DFT results

Crystal & Symmetry & System & measured & Method & Remark & Result \\
\hline
C$_5$H$_7$N$_{11}$O$_6$ & P-1, triclinic & external pressure of 1 GPa & C5H7N11O6 (P-1): a = 6.843, b = 7.191, c = 12.012 Å (single crystal, 150 K, single-crystal X-ray diffraction, on the paper's own axes) & rVV10 & - & lattice constant a 6.536 Å; lattice parameter b 7.129 Å; c-axis length 11.86 Å; D$_{calc}$ 1.950 g/cm³; mean nearest-neighbor separation 1.186 Å; min. H–1NN distance 1.023 Å \\
W$_5$Ta$_4$Cu & P4/mmm, tetragonal & - & - & PBEsol & - & electronic DOS in a window of about ±0.2 eV centered on the Fermi energy 0.558 states/eV per atom \\
AgAuK$_2$Te$_2$ & C2/m, monoclinic & - & - & PBEsol & - & mean distance d$_{avg}$ of the 4 nearest atoms from the Ag site 2.698 Å \\
Pt$_3$V$_2$ & I4/mmm, tetragonal & - & - & SCAN & doubtful: it includes the strain energy of another functional's geometry & ΔH$_f$ -0.76 eV atom⁻¹ \\
InGeBi & Cm, monoclinic & - & - & OFR2 & doubtful: it includes the strain energy of another functional's geometry & ΔH$_f$ 0.15 eV atom⁻¹ \\
Y$_2$LaCaTe$_4$ & P2/m, monoclinic & - & - & PBEsol & - & mean atomic volume 29.8 A^3/atom \\
NiSrF$_4$ & Cmcm, orthorhombic & in the unit cell of SrHgF$_4$ & - & WC & - & maximum local spin moment 1.742 Bohr magnetons \\
distorted 1T-niobium(IV) telluride & - & - & a = 19.39, b = 3.642, c = 9.375 Å (distorted 1T (1T') monoclinic, 300 K, X-ray diffraction, on the paper's own axes), density = 7.6 g/cm³ & r2SCAN & - & lattice constant a 15.06 Å; lattice parameter b 3.694 Å; c-axis length 9.606 Å; D$_{calc}$ 6.987 g/cm³; mean nearest-neighbor separation 2.750 Å; lattice angle β of the conventional cell 111.7 deg \\